Compound & Symmetry & System & Theory & Result & experimental value \\
\hline
SnS$_2$ & - & 2D sheet, ε$_{biax}$ = +0.75% in plane & PET-OMat-S+D3(BJ) (machine-learned potential) & lowest optical phonon frequency at Γ (imaginary shown as negative) 190.5 cm^-1 & - \\
CdI2-type HfS$_2$ & - & -3.6% (0001) biaxial strain & PBE+D3(BJ) & lowest optical phonon frequency at Γ (imaginary shown as negative) 153.6 cm^-1; one-third of the trace of the high-frequency dielectric tensor 10.73; long-wavelength refractive index n$_∞$ averaged over polarisation directions 3.276 & unstrained HfS2 (P-3m1): electronic permittivity 6.2 (in the basal plane), refractive index 2.49 \\
MoSSe & - & sheet & PW91 & lowest optical phonon frequency at Γ (imaginary shown as negative) 137.4 cm^-1 & - \\
hexagonal BaZrNi$_{10}$ & P6/mmm & - & PET-OMat-S (machine-learned potential) & lowest optical phonon frequency at Γ (imaginary shown as negative) 77.11 cm^-1 & - \\